| Formula | Space group | Case | Method | Remark | Mean atomic volume [Å^3/atom] | measured |
|---|---|---|---|---|---|---|
| NaCuAs | P63/mmc | - | PET-MAD-S 1.6 (machine-learned potential) | - | 21 | - |
| SnZrNb2S8 | P3m1 | - | PBE+D3(BJ) | - | 20 | - |
| trigonal HfTiTaN₃ | P-3m1, trigonal | (0001) biaxial strain, ε = -0.75% | CHGNet 0.3.0 (machine-learned potential) | - | 11 | - |
| trigonal NbWMo₂Se₈ | P3m1, trigonal | - | PBE+D3(BJ) | - | 20 | - |
| defect chalcopyrite HgGa₂Se₄ | - | ε_[001] = -0.75%, uniaxial | DFT-PBEsol | - | 25 | - |
| Na2AgSn | P63/mmc | +1.5% uniaxial strain along [0001] | PET-MAD-S 1.6 (machine-learned potential) | - | 26 | - |
| MgZnO2 | Pm | -1% biaxial strain in the (010) plane | rigid-ion Morse (force field) | - | 12 | - |
| hexagonal In₂GaAlO₆ | P-6m2, hexagonal | (0001) biaxial strain, ε = -1.5% | DFT-PBEsol | - | 11 | - |
| Ti2NbVN4 | C2/m | - | DFT-PBEsol | - | 9 | - |
| tetragonal CdZnSe₂ | P-4m2, tetragonal | - | MACE-MPA-0 (machine-learned potential) | - | 27 | - |
| monoclinic PtNiCu₂ | C2/m, monoclinic | pressure: 4.5 GPa | PET-OMat-S (machine-learned potential) | - | 12 | - |
| Pd3Ni3GeSi2 | P-6 | at 16 GPa | SevenNet-l3i5 (machine-learned potential) | - | 12 | - |
| rhombohedral Li₂TaNbO₆ | R-3, rhombohedral | (0001) biaxial strain, ε = -2.4% | MACE-MPA-0 (machine-learned potential) | - | 11 | - |
| Cs2ZrF4Br2 | P4/mmm | - | DFT-PBEsol | - | 25 | - |
| tetragonal HfZrTi₂O₈ | P-4m2, tetragonal | - | MACE-MPA-0 (machine-learned potential) | - | 11 | - |
| L10 NiFe | - | - | MEAM (force field) | - | 12 | volume = 11.49 Å³/atom (diffraction) |
| cubic PtCoSi | F-43m, cubic | - | DFT-PBE | - | 15 | - |
| orthorhombic GdPtGe | Pnma, orthorhombic | - | PBE+U | - | 20 | - |
| orthorhombic CaSrTi₂O₆ | Amm2, orthorhombic | (001) biaxial strain, ε = -3% | rigid-ion Morse (force field) | doubtful | 11 | - |
| TaVS5 | I4mm | at 3 GPa | DFT-PBEsol | - | 29 | - |
| orthorhombic NbNiGe₂Si₂ | F222, orthorhombic | - | DFT-PBE | - | 15 | - |
| rhombohedral Co₃Cu₃Sn₂ | R-3m, rhombohedral | - | PW91 | - | 14 | - |
| rhombohedral NaYF₄ | R-3m, rhombohedral | - | DFT-PBEsol | - | 14 | - |
| trigonal Ga₂Al₄PAs₅ | P3m1, trigonal | - | DFT-PBEsol | - | 22 | - |
| tetragonal Cu₂GaAlTe₄ | I-4, tetragonal | ε_[100] = +2.4%, uniaxial | DFT-PBE | - | 28 | - |
| tetragonal InMnVO₆ | P4₂nm, tetragonal | - | PBE+U | - | 11 | - |
| Nb2AsP | Pc | - | DFT-PBEsol | - | 16 | - |
| monoclinic Cd₃SSeTe | Cm, monoclinic | - | DFT-PBE | - | 31 | - |
| monoclinic Co₄NiSi₁₀ | C2/m, monoclinic | - | DFT-PBE | - | 13 | - |
| orthorhombic LaYTe₆ | Amm2, orthorhombic | (001) biaxial strain, ε = -1% | DFT (LDA) | - | 30 | - |
| rhombohedral Zn₂SnSiO₆ | R3, rhombohedral | - | r2SCAN+D3(BJ) | - | 10 | - |
| cubic Ba₂AsTaO₆ | Fm-3m, cubic | - | PW91 | - | 15 | - |